First-principles data

crystal & symmetry & case & functional & remark & result & measured \\
\hline
Al$_2$Mo$_3$W$_3$ & Pmm2, #25 & - & r²SCAN+D3(BJ)+SOC & - & heat of formation -0.16 eV/atom & - \\
Al$_3$InTi$_2$ & Cmmm, #65 & - & PET-OMat-S (machine-learned potential) & - & bulk modulus B 97 GPa & - \\
Ag$_3$Cu$_3$Mo$_2$ & Amm2, #38 & - & MACE-MPA-0 (machine-learned potential) & - & lowest zone-center optical phonon frequency (negative if imaginary) 19.55 cm-1 & - \\
H$_2$S$_3$SeY$_2$ & Pm, #6 & - & rVV10 & - & heat of formation -1.40 eV/atom & - \\
NaSbSe$_2$ & R$\bar{3}$m, #166 & +0.75% equibiaxial strain in (11$\bar{2}$0) & Hartree-Fock & - & average volume per atom 28.2 Å³/atom & - \\
BaIn$_3$Mg & I4mm, #107 & - & DFT (PBEsol) & - & lowest zone-center optical phonon frequency (negative if imaginary) 50.72 cm-1; phonon resistivity ρ$_{ph}$ perpendicular to c at T = 300 K 24.28 μΩ cm; phonon-limited electrical resistivity ρ$_c$ at 300 K 62.00 μΩ cm; λ$_{ep}$ 0.447; electronic mean free path at T = 300 K 7.538 nm & - \\
CLu$_4$NO$_2$ & I4/mmm, #139 & - & DFT (PBEsol) & - & heat of formation -2.18 eV/atom & - \\
MoN & P6$_3$/mmc, #194 & [0001] axis strained by +1.5%, remaining dimensions unchanged & BEEF-vdW & - & DOS near E$_F$ (about ±0.2 eV) 0.408 states/eV per atom; strain energy 4.966 meV per atom; applied uniaxial stress (σ > 0 for tension) 10.50 GPa & - \\
GeSb$_4$SiZn$_2$ & I$\bar{4}$, #82 & - & DFT (PBEsol) & without LO-TO splitting & highest phonon wavenumber at q = 0 (without LO–TO splitting) 329 cm-1 & - \\
BaO$_2$Zn & Cmcm, #63 & at 8 gigapascals & r2SCAN meta-GGA & doubtful: differences from other cells or methods may come from unequal k-meshes, smearings or other settings & lowest zone-center optical phonon frequency (negative if imaginary) 35.83 cm-1 & - \\
CuMoPt & P$\bar{6}$m2, #187 & - & HSE06 hybrid DFT & - & lowest zone-center optical phonon frequency (negative if imaginary) 63.77 cm-1 & - \\
Cd$_3$Hg$_2$MgTe$_6$ & P3m1, #156 & - & r²SCAN+D4 & - & directional harmonic mean hole mass ⟨1/m$_h$*⟩⁻¹ 0.151 m₀ & - \\
GaPdRh$_2$ & I4/mmm, #139 & - & r²SCAN+D3(BJ) & - & calculated electronic band gap 0.00 eV & - \\
HfO$_8$Ti$_3$ & C222, #21 & - & WC & - & heat of formation -3.32 eV/atom & - \\
BaNi$_4$Sr & Immm, #71 & - & r²SCAN+rVV10 & doubtful: the average over energy may be far from the value at the Fermi level itself, and can even change the other way & DOS near E$_F$ (about ±0.2 eV) 1.124 states/eV per atom & - \\
GeTi$_2$ & P4/nmm, #129 & - & r2SCAN meta-GGA & - & DOS near E$_F$ (about ±0.2 eV) 0.846 states/eV per atom & - \\
Cu$_2$FePd & P4mm, #99 & [100] axis strained by +2%, remaining dimensions unchanged & r2SCAN meta-GGA & - & average distance from each atom to its closest neighbor 2.561 Å; shortest Fe nearest-neighbour distance 2.578 Å; longest Fe–X distance (X = first-shell neighbor) 2.730 Å & - \\
Hf$_4$P & Pm$\bar{3}$m, #221 & - & HSE06 hybrid DFT & - & average volume per atom 22.6 Å³/atom & - \\
Br$_2$PSbSr$_4$ & I$\bar{4}$m2, #119 & - & DFT (PBEsol) & - & CBM effective mass 0.36 m₀ & - \\
Ge$_2$LaRu$_2$Si$_4$Y & Amm2, #38 & - & SevenNet-l3i5 (machine-learned potential) & - & heat of formation -0.66 eV/atom & - \\
Ga3AlP3Sb & Amm2 & - & HSE06 hybrid DFT & - & calculated minimum vertical band gap 1.153 eV & - \\
ZnTeO4 & P2/c & on the lattice of ZnWO4 & HISS & - & calculated minimum vertical band gap 4.502 eV & - \\
AgLa$_2$ & P4/mmm, #123 & - & MACE-MPA-0 (machine-learned potential) & without LO-TO splitting & highest phonon wavenumber at q = 0 (without LO–TO splitting) 91 cm-1 & - \\
Al$_3$N$_4$Sc & P3m1, #156 & -2% equibiaxial strain in (0001) & HSE06 hybrid DFT & - & calculated electronic band gap 4.13 eV & - \\
MgS$_3$Se$_2$Zn$_4$ & R3m, #160 & +3.6% uniaxial strain parallel to [1$\bar{1}$00] & DFT (PBEsol) & - & strain energy 6.589 meV per atom; applied uniaxial stress (σ > 0 for tension) 2.819 GPa & - \\
CdCl$_3$Cs & P6$_3$/mmc, #194 & - & PET-MAD-S 1.6 (machine-learned potential) & - & heat of formation -1.81 eV/atom & CdCl3Cs (6-layer polytype, P63/mmc): formation enthalpy -873 kJ/mol (powder, 298.1 K, solution calorimetry) \\
SeTi & P$\bar{6}$m2, #187 & fixed TiS cell & r²SCAN+rVV10 & - & calculated electronic band gap 0.00 eV & - \\
Pt$_3$Rh & P$\bar{6}$m2, #187 & - & DFT (PBEsol) & - & heat of formation 0.03 eV/atom & - \\
GeLaNO$_2$ & Imma, #74 & - & DFT (PBEsol) & without LO-TO splitting & highest phonon wavenumber at q = 0 (without LO–TO splitting) 769 cm-1 & - \\
ReIn & P6/mmm & - & HSE06 hybrid DFT & without LO-TO splitting & highest phonon wavenumber at q = 0 (without LO–TO splitting) 253 cm-1 & - \\
Al$_3$Nb$_2$Ni & P6$_3$/mmc, #194 & - & PET-OMat-S (machine-learned potential) & - & lowest zone-center optical phonon frequency (negative if imaginary) 130.6 cm-1 & - \\
MoP & P63/mmc & - & HSE06 hybrid DFT & doubtful: it includes the strain energy of another functional's geometry & heat of formation -0.67 eV/atom & - \\